{"formula": "InNb3", "sg": "Pm-3n, #223", "case": "Ta-on-Nb substitution, 1 in 24", "xc": "DFT (r2SCAN)", "remark": "doubtful: the cells may differ in a second way, such as a distortion that only some of them made, so their differences needn't come from the stated change", "density of states within about 0.4 eV of the Fermi energy [states/eV per atom]": 1.177}
{"formula": "Ti2Ru3Ir3Al4", "sg": "Imm2", "case": "Co substituting for Ir (next to 6 Al, 4 Ir, 2 Ru and 2 Ti), 1 in 6", "xc": "DFT-PBEsol", "substitutional energy [eV]": 0.91}
{"formula": "SnAu5Ag3", "sg": "Imm2, #44", "xc": "DFT (r2SCAN)", "calculated band-gap energy [eV]": 0.00}
{"formula": "CoSc2As", "sg": "Amm2, #38", "case": "P-on-As substitution, 1 in 6", "xc": "DFT-PBEsol", "density of states within about 0.4 eV of the Fermi energy [states/eV per atom]": 0.734}
{"formula": "AlZnLa (100) surface", "sg": "C2/m, #12", "case": "7.6 Å film", "xc": "DFT (r2SCAN)", "density of states within about 0.2 eV of the Fermi energy [states/eV per atom]": 0.750}
{"formula": "Al4CuNi2 (11-20) surface", "sg": "R3m, #160", "case": "4.1 Å film", "xc": "hybrid DFT (HSE06)", "calculated band-gap energy [eV]": 0.00}
{"formula": "HgCd3SeS3", "sg": "Amm2, #38", "xc": "DFT (r2SCAN)", "orientationally averaged effective hole mass (harmonic average) [mₑ]": 0.229, "modulus of rigidity (Hill average) [GPa]": 15.89, "Young's modulus E in the Hill approximation [GPa]": 43.68, "mixing energy relative to Cd3HgS4 and Cd3HgSe4 in the Amm2 structure [meV/atom]": 0.958, "Poisson's ratio from the Hill-averaged bulk and shear moduli": 0.374, "longitudinal acoustic velocity (polycrystalline average) [km s⁻¹]": 3.759}
{"formula": "Zn3Se2Te (100) surface", "sg": "I-4m2, #119", "case": "4.1 Å film", "xc": "N12", "ionization potential (IP) [eV]": 5.24}
{"formula": "bcc Au (311) surface", "case": "3.4 Å film", "xc": "HISS", "remark": "doubtful: it includes the strain energy of another functional's geometry", "surface energy σ [J/m²]": 1.10, "experimental value": "Au (Fm-3m): mean surface energy 1.37 J/m²"}
{"formula": "Au2RbPSe4 (010) surface", "sg": "I222, #23", "case": "12.0 Å film", "xc": "HISS", "calculated band-gap energy [eV]": 2.97}
{"formula": "W2B", "sg": "I4/mcm, #140", "case": "neutral B vacancy defect, 24-atom cell, W-rich", "xc": "PET-MAD-S 1.6 (machine-learned potential)", "formation energy E_f [eV]": 1.02}
{"formula": "In5ZnPd6", "sg": "C2/m, #12", "xc": "MACE-MPA-0 (machine-learned potential)", "mean atomic volume [Å³ per atom]": 17.3}
{"formula": "Bi2TeSe3Cl8", "sg": "P1, #1", "xc": "HSE06+D3", "mean atomic volume [Å³ per atom]": 32.1}
{"formula": "GaNi2La", "sg": "R-3m, #166", "xc": "hybrid DFT (HSE06)", "calculated band-gap energy [eV]": 0.00}
{"formula": "tetragonal MoBaO4", "case": "Ag-on-Mo substitution, 1 in 4", "xc": "DFT-PBEsol", "total magnetic moment per cell [μ_B]": 3, "max. atomic spin moment ms [μ_B]": 0.544}
{"formula": "Al2CrTi3C2", "sg": "P3m1, #156", "case": "Sc-on-Ti substitution (site 3 of 3), 1 in 12", "xc": "r²SCAN+SOC", "remark": "doubtful: it includes the strain energy of another functional's geometry", "substitutional energy [eV]": 0.83}
{"formula": "Ru2BaAs2", "case": "(101) surface slab, about 8 Å thick (on the ordered crystal's own axes), with Sb for the outermost As", "xc": "DFT-PBEsol", "work function Φ [eV]": 4.42}
{"formula": "L12 Pd3Fe", "sg": "Pm-3m, #221", "case": "Ag-on-Fe substitution, 1 in 8", "xc": "hybrid DFT (HSE06)", "density of states within about 0.4 eV of the Fermi energy [states/eV per atom]": 0.401, "spin polarization around the Fermi energy [%]": -32.91, "max. atomic spin moment ms [μ_B]": 3.842}
{"formula": "Al9Ni5Co", "sg": "R3, #146", "xc": "PET-OMat-S (machine-learned potential)", "modulus of rigidity (Hill average) [GPa]": 80.74, "Young's modulus E in the Hill approximation [GPa]": 201.4, "max. Γ phonon freq. (computed cell) [cm^-1]": 392.4, "mixing energy relative to Co2Al3 and Ni2Al3 in the P-3m1 structure [meV/atom]": -3.242, "Poisson's ratio from the Hill-averaged bulk and shear moduli": 0.247, "longitudinal acoustic velocity (polycrystalline average) [km s⁻¹]": 7.091}
{"formula": "L10 PtCo", "case": "Na-on-Co substitution, 1 in 16", "xc": "hybrid DFT (HSE06)", "remark": "doubtful: it includes the strain energy of another functional's geometry", "substitutional energy [eV]": 1.23}
{"formula": "PdCa3", "sg": "Pnma, #62", "xc": "DFT-PBEsol", "density of states within about 0.4 eV of the Fermi energy [states/eV per atom]": 0.665}
{"formula": "SnMgPAs", "sg": "I212121, #24", "case": "In-on-Sn substitution, 1 in 8", "xc": "DFT (r2SCAN)", "substitutional energy [eV]": 0.52}
{"formula": "PdIrLaSb2", "sg": "Cmme, #67", "case": "P-on-Sb substitution (4-fold site), 1 in 12", "xc": "DFT (r2SCAN)", "density of states within about 0.4 eV of the Fermi energy [states/eV per atom]": 0.388}
{"formula": "SnCuNiSc", "sg": "F-43m, #216", "xc": "DFT (r2SCAN)", "reflectivity R(λ = 589 nm) [%]": 50.86, "extinction coefficient at 589 nm": 2.899, "n(193 nm)": 1.570, "extinction coefficient at 193 nm": 2.409}
{"formula": "Co7Ti6 (10-11) surface", "sg": "R-3m, #166", "case": "12.1 Å film", "xc": "DFT (r2SCAN)", "remark": "doubtful", "net magnetization [μB/atom]": 0.35}
{"formula": "NbWMo14", "sg": "P4/mmm", "case": "neutral Mo vacancy (site 5 of 5), 32-atom cell, from the pure elements", "xc": "r²SCAN+rVV10", "remark": "doubtful: it includes the strain energy of another functional's geometry", "formation energy E_f [eV]": 3.46}
{"formula": "Al3In4AsSb6", "sg": "P1, #1", "xc": "hybrid DFT (HSE06)", "calculated largest gap near EF [eV]": 0.859, "calculated HOMO-LUMO gap [eV]": 0.859}
{"formula": "A15 AuV3", "case": "Fe-on-vanadium substitution, 1 in 24", "xc": "DFT (LDA)", "remark": "doubtful: it includes the strain energy of another functional's geometry", "substitutional energy [eV]": 0.28}
{"formula": "P", "sg": "P-3m1, #164", "case": "two-dimensional crystal, 3 layers", "xc": "HSE06+D3(BJ)", "calculated direct band gap [eV]": 2.380, "experimental value": "P (black phosphorus, 5 layers, Cmce): optical gap 0.69 eV (few layers, 5 layers, 300 K, photoluminescence)"}
{"formula": "La3Ba5S8", "sg": "R-3m, #166", "case": "Cs-on-Ba substitution (site 2 of 3), 1 in 10", "xc": "r²SCAN+SOC", "remark": "doubtful: it includes the strain energy of another functional's geometry", "substitutional energy [eV]": 1.88}
{"formula": "chalcopyrite CdSiP2", "case": "neutral P on the Si site, 40-atom cell", "xc": "hybrid DFT (HSE06)", "calculated largest gap near EF [eV]": 1.646, "calculated HOMO-LUMO gap [eV]": 0.154, "total magnetic moment per cell [μ_B]": 1, "max. atomic spin moment ms [μ_B]": 0.104, "experimental value": "undoped CdSiP2 (I-42d): band gap 2.2 eV"}
{"formula": "Ir3Ge", "sg": "I4/mcm, #140", "case": "neutral Ge vacancy defect, 32-atom cell, Ir-rich", "xc": "DFT (r2SCAN)", "formation energy E_f [eV]": 2.74}